Ba<sub>2</sub>AgLiTe<sub>2</sub>F<sub>2</sub> in P-4m2 (+2.25% shear strain between [001] and [100]) was studied in evGW@r2SCAN, where its strong-absorption onset (α = 10 μm⁻¹) equals 4.316 eV, its spectral reflectance at 589 nm equals 14.84 %, its RI at 589 nm equals 2.253, its Im(ñ) at 589 nm equals 0.000, its RI at 193 nm equals 2.355 and its Im(ñ) at 193 nm equals 1.960.
Li<sub>2</sub>AgTaSeS<sub>3</sub> in Cm (Cm order with 100% unlike pairs) was studied in PBE0, where its computed E<sub>gap</sub> equals 3.9 eV.
SrAg<sub>2</sub>Te<sub>2</sub> in I4/mmm was studied in r2SCAN+D3(BJ), where its enthalpy of formation equals -0.8 eV per atom.
GdNi<sub>5</sub> in P6/mmm was studied in SevenNet-0 (machine-learned potential), where its enthalpy of formation equals -0.3 eV per atom. Experiment gives it a formation enthalpy of -165 kJ/mol (powder, direct synthesis calorimetry).
PdPt<sub>3</sub>Se<sub>8</sub> in R-3 (+2.4% biaxial strain in the (0001) plane) was studied in optB88-vdW, where its average DOS within approximately ±0.4 eV of the Fermi level equals 0.645 states/eV per atom.
Within r2SCAN+D3(BJ), In4Al2NAs5 in P3m1 (at 3 GPa) is found to have a computed E<sub>gap</sub> of 0.0 eV.
Within PBEsol+DMFT, CrRu<sub>4</sub> in I4/m is found to have a largest persistent d-electron local moment in the paramagnet of 0.573 μ_B, a highest instantaneous on-site magnetic moment of the d electrons of 2.158 μ_B and a mass enhancement factor of 1.320.
Within SevenNet-0 (machine-learned potential), Cs<sub>2</sub>NaP in P6<sub>3</sub>/mmc is found to have a mean atomic volume of 38 Å3/atom.
YTaO<sub>4</sub> in P-4m2 was studied in SevenNet-0 (machine-learned potential), where its mean atomic volume equals 12 Å3/atom. As measured, YTaO4 (P2/c) has a volume of 12.21 Å³/atom (diffraction).
Within DFT-LDA, Pt16BiSb in C2/m is found to have an average DOS within approximately ±0.4 eV of the Fermi level of 0.995 states/eV per atom.
Within HSE06@PBE, SnGeSi<sub>2</sub>O<sub>8</sub> in P3 is found to have a computed E<sub>g</sub> (direct) of 5.407 eV.
Within mBEEF, Zn<sub>7</sub>Se<sub>6</sub>Te in R3m is found to have an electron effective mass of 0.13 m_0.
Rb<sub>2</sub>NaNbO<sub>4</sub> in I-42m was studied in GGA-PBEsol, where its enthalpy of formation equals -2.1 eV per atom.
WNi4 in I4/m (+3% biaxial strain in the (110) plane, other dimensions held) was studied in PET-OMAD-S (machine-learned potential), where its energy difference ΔE with respect to the unstrained lattice equals 31.69 meV/atom and its average in-plane stress (tensile positive) equals 13.90 GPa.
Within rev-vdW-DF2, Ti<sub>2</sub>Sn<sub>3</sub>S<sub>5</sub>Se<sub>5</sub> in Cm (+3% biaxial strain in the (001) plane) is found to have an energy difference ΔE with respect to the unstrained lattice of 15.12 meV/atom and an average in-plane stress (tensile positive) of 3.374 GPa.
Within LDA+U, Eu<sub>2</sub>H<sub>3</sub>Cl in P-3m1 (+0.8% biaxial strain in the (0001) plane) is found to have a maximum atom-resolved spin moment of 6.738 μ_B.